crystal & symmetry & system & functional & remark & result & measured \\
\hline
rocksalt NaBr & - & - & HSE06@PBE & - & calculated E$_{gap}$ 5.3 eV & band gap = 7.1 eV \\
rock-salt KCl & Fm-3m & - & PET-OMAD-S (machine-learned potential) & without LO-TO splitting & highest phonon wavenumber at q = 0 (without LO–TO splitting) 135 cm^-1 & highest zone-centre phonon = 145.4 cm⁻¹ \\
cadmium tin telluride (Cd$_{3}$SnTe$_{4}$) & P4/mmm, tetragonal & - & GGA-PBE & - & formation enthalpy -0.3 eV/atom & - \\
Hf2WCN2 & P3m1 & - & PET-MAD-S 1.6 (machine-learned potential) & - & lowest ω$_{opt}$(Γ) (< 0 if imaginary) 95.20 cm^-1 & - \\
B20 PtAl & P2$_{1}$3, cubic & - & GGA-PBEsol & - & DOS within ~0.2 eV of E$_{F}$ 0.210 states/eV per atom; Voigt–Reuss–Hill shear modulus 81.15 GPa; Hill Young's modulus E$_{H}$ 214.9 GPa; c$_{11}$ 320.0 GPa; c$_{12}$ 145.8 GPa; c$_{44}$ 77.42 GPa & - \\
zincblende ZnO & - & +2% [001] uniaxial strain, lateral dimensions fixed & GGA-PBEsol & - & nearest-neighbor distance averaged over all atoms 1.984 Å; minimum first-shell distance around Zn 1.984 Å; longest center-to-vertex distance in the Zn coordination polyhedron 1.984 Å & - \\
hcp Ag & - & +2% [1-100] uniaxial strain & GGA-PBEsol & - & average transverse strain -0.695 % & - \\
AlBN2 & Cm & - & PET-OMAD-S (machine-learned potential) & - & polycrystalline longitudinal sound velocity 11.87 km/s; S-wave velocity of the polycrystalline material 6.992 km/s; Debye temperature from elastic wave velocities 1149 K & - \\
Cu3Au-type Pt$_{3}$In & - & - & GGA-PBEsol & - & DOS within ~0.2 eV of E$_{F}$ 0.742 states/eV per atom; average band velocity magnitude at E$_{F}$ 3.897 10⁵ m/s; isotropically averaged Drude plasma energy 4.946 eV; product of resistivity and electron mean free path, averaged over directions 9.392 10⁻¹⁶ Ω m² & - \\
zincblende ZnS & - & - & PBE+D3(BJ) & - & atomic volume 20 A^3/atom & volume = 20.51 Å³/atom (diffraction) \\
lithium palladium antimonide (Li$_{2}$PdSb) & F-43m, cubic & using the Li$_{2}$PdAl cell parameters & WC & - & calculated E$_{gap}$ 0.0 eV & - \\
W3Ni & Pm-3m & - & GGA-PBEsol & - & Debye temperature from elastic wave velocities 314.1 K & - \\
In3W & Fm-3m & - & LDA & - & DOS within ~0.4 eV of E$_{F}$ 1.067 states/eV per atom & - \\
WRuSi & F-43m & - & PET-OMat-S (machine-learned potential) & - & incompressibility 237 GPa & - \\
Nb$_{2}$AlC MAX phase & - & - & GGA-PBEsol & - & DOS within ~0.2 eV of E$_{F}$ 0.397 states/eV per atom & - \\
antifluorite Li2Se & Fm-3m & - & GGA-PBEsol & - & c$_{44}$ 28.50 GPa; polycrystalline Poisson's ratio ν (Hill average) 0.196; polycrystalline longitudinal sound velocity 4.930 km/s; S-wave velocity of the polycrystalline material 3.032 km/s; Debye temperature from elastic wave velocities 383.5 K & - \\
zincblende AlP & - & - & PET-OMAD-S (machine-learned potential) & - & Voigt–Reuss–Hill shear modulus 42.90 GPa; Hill Young's modulus E$_{H}$ 109.7 GPa; c$_{11}$ 121.2 GPa; c$_{12}$ 63.56 GPa; c$_{44}$ 56.00 GPa; polycrystalline Poisson's ratio ν (Hill average) 0.279 & - \\
Nb-Mo compound NbMo$_{2}$ & P-3m1, trigonal & - & GGA-PBEsol & - & incompressibility 247 GPa & - \\
B1 HfN & - & under an applied pressure of 12 GPa & GGA-PBEsol & - & calculated E$_{gap}$ 0.0 eV & HfN (Fm-3m) at ambient pressure: band gap = 0 eV (a metal, no gap) \\
PtAgCu2 & I-4m2 & - & r²SCAN & - & DOS within ~0.2 eV of E$_{F}$ 0.325 states/eV per atom; average band velocity magnitude at E$_{F}$ 8.009 10⁵ m/s; Voigt–Reuss–Hill shear modulus 33.23 GPa; Hill Young's modulus E$_{H}$ 93.46 GPa; c$_{11}$ 180.9 GPa; c$_{12}$ 165.9 GPa & - \\
SrRh2P2 & I4/mmm & - & GGA-PBEsol & without LO-TO splitting & highest phonon wavenumber at q = 0 (without LO–TO splitting) 380 cm^-1 & - \\
PbSb2O6 & P-31m & at 12 GPa & GGA-PBEsol & - & calculated E$_{gap}$ 1.7 eV & PbSb2O6 (P-31m): optical gap = 3.54 eV (taking the edge as indirect, at an unstated temperature, by diffuse reflectance, on a powder) \\
cubic perovskite CsCdF3 & - & +2% (001) biaxial strain, out-of-plane dimension fixed & LDA & - & calculated E$_{gap}$ 2.9 eV & - \\
CaCN2 & R-3m & at 4 GPa & r²SCAN & - & directionally averaged hole effective mass (harmonic mean) 0.825 m_0 & - \\